Computed values

Within DFT-HSE06, V3AlN2 in P63/mmc is found to have a computed energy gap of 0.00 eV.

Within DFT-PBEsol, Ti2Si5C7 in No. 160 (-0.75% biaxial strain in the (0001) plane) is found to have an average electron effective mass of 0.53 m_0.

Within PET-OMat-S (machine-learned potential), Nb2MoRu in No. 225 is found to have a shear modulus (VRH average) of 92.28 GPa, a Hill Young's modulus EH of 243.5 GPa, a second-order elastic constant C11 of 400.6 GPa, a second-order elastic constant C12 of 136.6 GPa, a second-order elastic constant C44 of 72.37 GPa and a polycrystalline Poisson's ratio ν (Hill average) of 0.319.

Pd8Ni3Pt in No. 1 (-1.6% uniaxial strain along [100]) was studied in DFT-PBEsol, where its computed energy gap equals 0.00 eV.

ZrSc5Ru8In2 in No. 10 was studied in DFT-PBEsol, where its mean atomic volume equals 16.1 Å³ per atom.

Au3TeSe3Br in No. 160 was studied in PET-OMat-S (machine-learned potential), where its second-order elastic constant C44 equals 3.38 GPa and its polycrystalline Poisson's ratio ν (Hill average) equals 0.285.

Rb2CdGeTe4 in I-42m was studied in rev-vdW-DF2, where its computed lowest direct bandgap equals 0.850 eV.

Within DFT-HSE06, scheelite-type SrMoO4 (at 16 GPa) is found to have an average electron effective mass of 2.83 m_0.

Within DFT-PBEsol, IrSn in No. 14 is found to have a density of states within about 0.2 eV of the Fermi energy of 0.190 states/eV per atom.

Within HISS, CS2 in No. 136 (at 4 GPa) (remark: doubtful) is found to have a directional harmonic mean hole mass ⟨1/mh*⟩⁻¹ of 0.632 m_0.

Ca2Sb2O7 in No. 4 was studied in DFT-HSE06, where its computed energy gap equals 2.08 eV. Experiment gives Ca2Sb2O7 (orthorhombic, Imma) a band gap of 4.5 eV (powder, UV-vis diffuse reflectance).

Within LAK, L12 YPt3 in No. 221 is found to have a mean atomic volume of 18.1 Å³ per atom. Experiment gives it a volume of 16.93 Å³/atom (diffraction).

Within DFT-PBEsol, CaLi2Ga in No. 225 is found to have a speed of sound (shear waves, polycrystal) of 2.338 km/s, a θD from the mean sound velocity of 289.8 K, a second-order elastic constant C11 of 57.34 GPa, a second-order elastic constant C12 of 21.14 GPa, a second-order elastic constant C13 of 16.31 GPa and a second-order elastic constant C33 of 61.46 GPa.

Within HSEsol, Fe5Co2Ni5 in No. 12 (+3.38% shear strain between [010] and [001]) is found to have a computed energy gap of 0.00 eV.

Ni3Sn-type Mn3Sn (at 2 GPa) was studied in DFT-PBEsol, where its second-order elastic constant C13 equals 102.5 GPa, its second-order elastic constant C33 equals 357.3 GPa, its second-order elastic constant C44 equals 67.05 GPa, its largest local spin magnetic moment μ_spin equals 1.642 μB, its polycrystalline Poisson's ratio ν (Hill average) equals 0.308 and its polycrystalline P-wave velocity equals 5.647 km/s. Experiment gives Mn3Sn (hexagonal kagome, antiferromagnetic, P63/mmc) at ambient pressure a C13 of 18.1 GPa (single crystal, 300 K, resonant ultrasound spectroscopy), a C33 of 165.3 GPa (single crystal, 300 K, resonant ultrasound spectroscopy) and a C44 of 52 GPa (single crystal, 300 K, resonant ultrasound spectroscopy). Experiment gives Mn3Sn (hexagonal, AB-stacked breathing kagome, P63/mmc) at ambient pressure an ordered moment of 3 μB (for Mn, neutron diffraction).

Within r2SCAN+D3(BJ), Hf2PtSe3Te3 in No. 8 (-0.8% uniaxial strain along [100]) is found to have a computed energy gap of 0.39 eV.